First-principles data

Compound & Space group & System & Method & Remark & Result & lab value \\
\hline
alpha-cristobalite GeO2 & P41212 & (001) surface, 7.2 Å film & PBE+D3 & - & valence band maximum below the vacuum level 7.9 eV & - \\
monoclinic TiVSi4(001) surface & P2/c & slab thickness = 6.1 Å & r²SCAN+rVV10 & - & computed band gap 0.0 eV & - \\
SnPb3Te4 & Pm-3m & - & SevenNet-l3i5 (machine-learned potential) & - & polycrystalline shear modulus in the Voigt-Reuss-Hill approximation 21.76 GPa; E_VRH 55.00 GPa; highest phonon frequency at q = 0 for the cell used in the calculation 68.22 cm-1; VRH Poisson's ratio 0.264; isotropic aggregate V_P 3.017 km/s; aggregate shear-wave velocity V_S 1.709 km/s & - \\
α-NaAlO2 & - & Si incorporated on the Al sublattice, at a (0001) biaxial strain of +1.2% (ordered structure's axes), site fraction 1/7 & PBE & - & lattice parameter along the a axis 2.935 Å; c 16.47 Å; average bond length at the dopant site (6 nearest neighbors) 1.874 Å; volume change per atom 2.461 % & - \\
trigonal Au2Ag(11-20) surface & P-3m1 & slab thickness = 7.2 Å & PBEsol & - & avg. NN distance r_NN 2.781 Å; slab thickness d between the centres of the outermost atoms 5.674 Å; shortest nearest-neighbor distance 2.762 Å & - \\
B2 LiMg & Pm-3m & - & r²SCAN+D3(BJ) & - & volume per atom 20 Å3/atom & - \\
cubic Cs2GeF6(110) surface & Fm-3m & slab thickness = 9.7 Å & MS2 & doubtful: it includes the strain energy of another functional's geometry & surface formation energy 0.1 J/m2 & - \\
orthorhombic NiSi(001) surface & Pmmn & slab thickness = 4.7 Å & r²SCAN & - & mean density of states in a window of roughly ±0.2 eV centred on E_F 0.348 states/eV per atom & - \\
B1 PbS(001) surface & - & slab thickness = 12.0 Å & PBE & - & avg. NN distance r_NN 2.736 Å; slab thickness d between the centres of the outermost atoms 8.960 Å; shortest nearest-neighbor distance 2.730 Å & - \\
α-NaVO3 & - & - & PBEsol & - & E_f -2.3 eV atom⁻¹ & formation enthalpy = -1150 kJ/mol \\
monoclinic In2GeSiO7 & Cm & - & PBEsol & - & lattice parameter along the a axis 6.599 Å; b-axis lattice constant 8.770 Å; c 4.848 Å; density 5.353 g cm⁻³; avg. NN distance r_NN 1.764 Å; average bond length from Ge to its 4 closest atoms 1.756 Å & - \\
orthorhombic Cs3HF2(001) surface & Immm & slab thickness = 19.2 Å & r²SCAN & - & surface formation energy 0.3 J/m2 & - \\
GaAl3N4 & P3m1 & under +3% of biaxial strain in the (0001) plane & B3LYP & - & computed largest spacing between adjacent energy levels near the Fermi level 4.831 eV; computed ε(lowest unoccupied) − ε(highest occupied) 4.831 eV & Al0.75Ga0.25N (alloy, wurtzite, P63mc): band gap = 5.25 eV (film, 300 K, deep-UV photoluminescence) \\
MgZnO2 & P3m1 & (11-20) surface, 9.9 Å film & HSE06 & - & computed band gap 3.7 eV & Mg0.5Zn0.5O (alloy): band gap = 4.5 eV (film) \\
tetragonal SiC & I-4m2 & (001) biaxial strain, ε_∥ = +0.5% & PW91 & - & computed largest spacing between adjacent energy levels near the Fermi level 1.363 eV; computed ε(lowest unoccupied) − ε(highest occupied) 1.363 eV & unstrained SiC (4H, P63mc): band gap = 3.25 eV (300 K) \\
Ge2SeTe & Pmc21 & - & r²SCAN+rVV10 & - & computed band gap 0.7 eV & - \\
MoWO6 & P4mm & neutral O vacancy (next to 1 W), 32-atom cell & PBEsol & doubtful: the moment doesn't fit the electron count, so bands are partly filled on this k-mesh & net spin magnetic moment per cell 0.550 μ_B; maximum site-projected spin moment 0.128 μ_B & - \\
bcc W(110) surface & - & slab thickness = 6.8 Å & PET-MAD-S 1.6 (machine-learned potential) & - & surface formation energy 3.5 J/m2 & W (bcc, Im-3m): mean surface energy = 2.8 J/m² \\
monoclinic ordered Ga0.8Al0.2As(010) surface & Cm & slab thickness = 8.2 Å & AM05 & - & valence band maximum below the vacuum level 4.9 eV & - \\
orthorhombic ordered Zn0.75Cd0.25S0.25Se0.25Te0.5 & Pmm2 & - & PBE & - & average electron effective mass 0.08 m_e & - \\
monoclinic PtPd2NiSi4 & Pm & neutral Pt vacancy (site 1 of 2), 32 atoms per supercell, pure elements as reference & PBEsol & - & E_form 2.5 eV & - \\
AlB2 & P6/mmm & (11-20) surface, 6.0 Å film & rev-vdW-DF2 & - & mean density of states in a window of roughly ±0.2 eV centred on E_F 0.232 states/eV per atom & - \\
rhombohedral SnBiSbSe4 & R3m & free-standing 2D crystal, 1 ML & vdW-DF-cx & doubtful & conduction band minimum below the vacuum level 5.1 eV & - \\
orthorhombic Si2CN4(100) surface & Aea2 & slab thickness = 5.5 Å & PBE0@PBE & - & computed E_g^dir 5.790 eV & - \\
monoclinic Hf4Te3SO20 & Pm & - & SevenNet-l3i5 (machine-learned potential) & - & E_f -2.0 eV atom⁻¹ & - \\
tetragonal Sr4ZrSn3O12 & P4/m & - & rigid-ion Morse (force field) & - & volume per atom 14 Å3/atom & - \\
rhombohedral ordered Mg0.5Zn0.5Se & R3m & - & SevenNet-0 (machine-learned potential) & without LO-TO splitting & highest-frequency Γ mode without LO–TO splitting 266 cm-1 & - \\
SnSSe & P3m1 & - & PBE+D3(BJ) & - & computed largest spacing between adjacent energy levels near the Fermi level 0.361 eV; computed ε(lowest unoccupied) − ε(highest occupied) 0.361 eV & SnSSe (alloy, P-3m1): band gap = 1.59 eV (nanostructure, diffuse reflectance) \\
InGaAl4N6 & Cm & - & PBEsol & - & mixing energy relative to GaAl2N3 and InAl2N3 in the Cmc21 structure 9.390 meV atom⁻¹ & - \\
orthorhombic ordered Ge0.5Si0.5O2 & C2221 & N incorporated on the O sublattice (site 1 of 2), 12.5% N-doped & PBE+D3(BJ) & - & net spin magnetic moment per cell 1 μ_B; maximum site-projected spin moment 0.932 μ_B & - \\
trigonal CdBeSeTe & P3m1 & Br incorporated on the Te sublattice, site fraction 1/9 & SevenNet-0 (machine-learned potential) & - & substitution energy E_sub -0.3 eV & - \\
HfZrW2O10 & P1 & - & LDA & - & mixing energy relative to ZrWO5 and HfWO5 in the Cc structure 0.211 meV atom⁻¹ & - \\